First-principles data

With r²SCAN, we obtain for N₂SbSrZr₄ (Cmcm) a cell volume per atom of 20 Å³ per atom.

With HSE, we obtain for Al₈As₅Ga₂P₅ (P1) a formation enthalpy of -0.6 eV atom⁻¹.

With r²SCAN, we obtain for Ba₃Bi₄Hf₄K₅O₂₄ (P-43m) a magnetization M of 0.0 μ_B/atom.

Calculations on the (102) surface of CaTe2O5 (P42/nbc) with r²SCAN yield a surface formation energy of 0.6 J/m².

Calculations on Be₄Ir₇Si₃ (R-3m) with r²SCAN yield a formation enthalpy of -0.7 eV atom⁻¹.

With r²SCAN, we obtain for Co₃NiPt₄ (P4mm) a cell volume per atom of 13 Å³ per atom.

Calculations on AgSe₃₂Te₆W₁₉ (R3) with r²SCAN+rVV10 yield a formation enthalpy of -0.5 eV atom⁻¹.

Calculations on orthorhombic BaSi₂ (Pnma) with evGW0 yield a calculated energy gap of 1.5 eV. Measurements on it find a band gap of 1.3 eV (orthorhombic BaSi2 type, 300 K, indirect).

With r²SCAN, we obtain for a (010)-oriented surface of HfPdS₆Ti₂ (Cm) an E_ads(F) from r2SCAN of -0.35 eV.

Calculations on a (100)-oriented surface of Au₂Na (Fd-3m) with r²SCAN yield a WF of 3.9 eV.

With r²SCAN, we obtain for BeGa₂₃Nb₅O₄₈P (P1) an incompressibility of 170 GPa.

With band alignment in G0W0 (on r²SCAN's bands), we obtain for a (010)-oriented surface of O₈P₂PbSn (P2₁/c) a G0W0 ionization potential of 9.92 eV and an EA (G0W0, most stable surface) of 2.98 eV.

With r²SCAN, we obtain for a (11-20)-oriented surface of As₁₅Ga₁₆I (P3m1) a VBM depth below vacuum of 4.5 eV.

With HSE, we obtain for NiO₆TeTi (P312) a magnetization M of 0.0 μ_B/atom.

Calculations on Mo₃O₁₂Sb₂ (Pbcn) with r²SCAN yield a rigidity modulus of 9 GPa and a Young's modulus E of 23 GPa.

With r²SCAN, we obtain for Be₄Mg₃Te₇ (P2₁) an incompressibility of 48 GPa.

Calculations on Ba₉F₁₆H₂ (I4/mmm) with r²SCAN+rVV10 yield a cell volume per atom of 20 Å³ per atom.

With r²SCAN, we obtain for SrPtO3 (Pnma) an incompressibility of 85 GPa.

Calculations on the (001) surface of Li5Au6Al (P2/m) with r²SCAN yield a surface formation energy of 0.8 J/m².

Calculations on Cd₉Hg₉S₁₆Te₄Zn₂ (P-4) with HSE yield a calculated energy gap of 1.0 eV.

With DD-RSH-CAM with spin-orbit coupling, we obtain for F₂₄GeMg₂Zn₉ (C2/m) a calculated energy gap of 7.5 eV.

Calculations on Al₂GaInP₄ (Pmn2₁) (start: r²SCAN) with GW (G0W0 from r²SCAN) yield a calculated energy gap of 2.4 eV.

With r²SCAN, we obtain for NO₅SiY₃ (Cmc2₁) a formation enthalpy of -3.3 eV atom⁻¹.

With r²SCAN, we obtain for Al2Ge2O7 (P21/c) a cell volume per atom of 11 Å³ per atom. As measured, Al2Ge2O7 (C2/c) has a volume of 11.39 Å³/atom (diffraction).

With r²SCAN, we obtain for CsN₆Sc₃Zr₂ (P6₃/mmc) a magnetization M of 0.0 μ_B/atom.

With r²SCAN, we obtain for AlCuP₄Si₂ (P-42m) a magnetization M of 0.0 μ_B/atom.

With HSE, we obtain for Cs2MgSiS4 (C2) a calculated lowest direct bandgap of 4.28 eV, a D_calc of 2.84 g cm⁻³ and a formation energy with respect to competing phases of -5 meV/atom.

With r²SCAN, we obtain for A-site-ordered perovskite Cu₃NaO₁₂Ru₄ a cell volume per atom of 10 Å³ per atom. When it is measured, the volume is 10.16 Å³/atom (diffraction).

With r²SCAN, we obtain for Bi₂O₃₂Sn₂₃Sr₇ (P1) a formation enthalpy of -1.7 eV atom⁻¹.

Calculations on CdS₄Tb₂ (Fd-3m) with HSE (remark: 4f levels left out) yield a calculated energy gap of 2.0 eV.

With r²SCAN, we obtain for a (131)-oriented surface of As₂CaNi (Cmcm) (spin-paired calculation) a surface formation energy of 0.7 J/m².

With r²SCAN, we obtain for the (20-21) surface of HfNi6Si4 (P-6m2) (no spin) a surface formation energy of 1.9 J/m².